Computed values

WC gives Au$_{2}$Cu [Cmcm] (-1% (001) biaxial strain) a density of states within about 0.2 eV of the Fermi level of 0.261 states/eV per atom. DFT (r2SCAN) gives Ga$_{2}$NAs [R3m] (+1.6% (0001) biaxial strain) a density of states within about 0.2 eV of the Fermi level of 0.107 states/eV per atom, an energy relative to the unstrained cell of 5.193 meV/atom and a mean in-plane stress, positive in tension of 3.050 GPa. rVV10 gives Ti$_{2}$Se$_{3}$ [R$\bar{3}$m] a density of states within about 0.2 eV of the Fermi level of 1.099 states/eV per atom. In experiments on CsCoCl3 (P63/mmc), the ordered moment is 3.11 μB (single crystal, for Co, neutron diffraction). DFT-LDA gives CsCoCl3 [P63/mmc] a density of states within about 0.2 eV of the Fermi level of 0.960 states/eV per atom, a spin polarisation near the Fermi level of -99.87 % and a largest spin moment on one atom of 2.413 μB. DFT (PBEsol) predicts that Pd$_{4}$Cu$_{3}$Pb [I4/mmm] (same cell size and shape as Pd$_{4}$Cu$_{3}$Ge) has a density of states within about 0.2 eV of the Fermi level of 0.302 states/eV per atom. hybrid DFT (HSE06) predicts that Ti$_{2}$Mo$_{5}$Co [Pmmm] has a density of states within about 0.2 eV of the Fermi level of 0.547 states/eV per atom, a spin polarisation near the Fermi level of 19.90 % and a largest spin moment on one atom of 1.797 μB. r2SCAN-L gives Ta3B2 [P4/mbm] (+1.5% uniaxial strain along [100], other dimensions held) a density of states within about 0.2 eV of the Fermi level of 0.259 states/eV per atom. vdW-DF-cx predicts that HgGaSSe [P6$_{3}$mc] has a density of states within about 0.2 eV of the Fermi level of 0.445 states/eV per atom. optPBE-vdW predicts that Lu$_{2}$WMo [P4mm] has a density of states within about 0.2 eV of the Fermi level of 0.802 states/eV per atom and a mean Fermi velocity of 3.466 10⁵ m/s. DFT (PBEsol) predicts that Fe$_{2}$Pt$_{5}$Zn [I4/mmm] has a density of states within about 0.2 eV of the Fermi level of 0.784 states/eV per atom, a spin polarisation near the Fermi level of 4.64 % and a largest spin moment on one atom of 2.910 μB. r2SCAN-L gives HfFePtSi$_{2}$ [I$\bar{4}$m2] (same cell size and shape as HfFeNiSi$_{2}$) a density of states within about 0.2 eV of the Fermi level of 0.388 states/eV per atom. DFT (PBEsol) gives Zr$_{2}$PtNi$_{3}$Si$_{4}$ [P$\bar{4}$m2] a density of states within about 0.2 eV of the Fermi level of 0.476 states/eV per atom, a shear modulus (Hill average) of 74.93 GPa, a Young's modulus (Hill average) of 198.9 GPa, an elastic constant C11 of 281.2 GPa, an elastic constant C12 of 117.0 GPa and an elastic constant C13 of 164.3 GPa. DFT (PBEsol) gives Mg$_{4}$Sn$_{3}$ [Immm] (sheared by +1.8% between the [100] and [010] axes) a density of states within about 0.2 eV of the Fermi level of 0.403 states/eV per atom, an energy relative to the unstrained cell of 0.321 meV/atom and a shear stress of 0.247 GPa. DFT (PBEsol) gives V [Pm$\bar{3}$n] a density of states within about 0.2 eV of the Fermi level of 1.361 states/eV per atom. r2SCAN-L gives Mg$_{3}$TaO$_{4}$ [Cmmm] a density of states within about 0.2 eV of the Fermi level of 0.324 states/eV per atom. r2SCAN+D3(BJ)-ATM predicts that Cd5Cu3 [I4mm] has a density of states within about 0.2 eV of the Fermi level of 0.230 states/eV per atom.